| crystal | space group | case | theory | remark | result | observed |
|---|---|---|---|---|---|---|
| BaCaTi2O6 | I-42m | - | DFT-LDA | - | me* 1.08 m0 | - |
| Fe4CoPt5 intermetallic | P4/mmm | - | DFT (PBEsol) | - | average volume per atom 13.3 Å³ per atom | - |
| ordered Sn0.5Si0.5O2 | F-43m | - | DFT-LDA | - | computed lowest direct bandgap 3.226 eV | - |
| LaMnSbO | P4/nmm | - | DFT (PBE) | not the ground state | computed energy band gap 0.00 eV | - |
| ordered Mg0.25Cd0.25Zn0.5O | Pm | -1.6% biaxial strain parallel to (001) | DFT-LDA | - | me* 0.14 m0 | - |
| NiBe | Pm-3m | - | revTPSS | - | average volume per atom 8.6 Å³ per atom | - |
| strontium aluminum tin oxide (SrAl2SnO6) | P4/mmm | - | r2SCAN meta-GGA | - | calculated density 5.791 g/cm³; average nearest-neighbor distance 1.987 Å; lattice constant a 3.736 Å; c 7.320 Å; mean distance between the tin site and the 12 closest atoms 2.532 Å | - |
| strontium ruthenium oxide (SrRuO3) | I4/mcm | +1% strain applied along the [001] axis | DFT (PBE) | - | average strain perpendicular to the loading direction -0.289 % | - |
| ordered Sn0.2Si0.8C | P3m1 | [1-100] axis strained by +3%, remaining dimensions unchanged | DFT (PBEsol) | - | direction-averaged hole mass mh (harmonic mean) 0.591 m0; strain energy per atom 12.55 meV per atom; σ (uniaxial, tension positive) 11.74 GPa | - |
| Ge1 Mg2 O4 Zn1 | P4mm | - | DFT (PBE) | - | calculated density 4.362 g/cm³; average nearest-neighbor distance 2.102 Å; lattice constant a 3.015 Å; c 10.50 Å; mean distance between the germanium site and the 6 closest atoms 2.361 Å | - |
| ordered PtGe0.25Si0.75 | Pm | - | DFT-LDA | doubtful: it includes the strain energy of another functional's geometry | E_f -0.67 eV/atom | - |
| As1 Hg1 In1 S3 | Cc | - | PBE0@PBE | - | computed energy band gap 2.08 eV | - |
| ordered AlP0.5Sb0.5 | R3m | pressure: 2 GPa | DFT (PBEsol) | - | direction-averaged hole mass mh (harmonic mean) 0.231 m0 | - |
| Ba2 O6 P1 Sb1 | Fm-3m | - | DFT (PBE) | - | E_f -2.03 eV/atom | - |
| ordered Sn0.5Ge0.5S | R3m | - | rev-vdW-DF2 | - | me* 0.21 m0 | - |
| cesium thallium bismuth chloride (Cs2TlBiCl6) | Fm-3m | - | PW91 | doubtful: it includes the strain energy of another functional's geometry | E_f -1.65 eV/atom | - |
| As1 B1 In1 P1 | Pmn2_1 | -1.6% biaxial strain parallel to (001) | DFT (PBEsol) | - | strain energy per atom 4.932 meV per atom; average in-plane stress (σxx + σyy)/2 (tensile > 0) -2.644 GPa | - |
| MoNi intermetallic | R-3m | lattice fixed to that of MoCu | r2SCAN meta-GGA | - | density of states within about 0.2 eV of the Fermi energy 1.164 states/eV per atom; ⟨vF⟩ 4.424 10⁵ m/s; spin polarization ratio near the Fermi energy -13.90 %; highest spin magnetic moment among all atomic sites 0.356 Bohr magnetons | - |
| Ge4SSe3 | Pm | at 3 GPa | rev-vdW-DF2 | - | average volume per atom 21.1 Å³ per atom | - |
| RuCoSi4 | R-3m | - | SCAN | doubtful: it includes the strain energy of another functional's geometry | E_f -0.34 eV/atom | - |
| scandium aluminum nitride (Sc5AlN6) | C2/m | - | DFT (PBE) | - | average volume per atom 11.0 Å³ per atom | - |
| As1 Ca2 H1 | P4/mmm | - | DFT (PBEsol) | - | E_f -0.92 eV/atom | - |
| Li2Ga intermetallic | P-62m | - | rev-vdW-DF2 | - | average volume per atom 16.5 Å³ per atom | Li2Ga (Cmcm): volume 15.83 Å³/atom (diffraction) |
| LaCo5 | Cccm | -3.6% uniaxial strain along [010] | CHGNet 0.3.0 (machine-learned potential) | - | average volume per atom 14.3 Å³ per atom | unstrained LaCo5 (P6/mmm): volume 14.96 Å³/atom (diffraction) |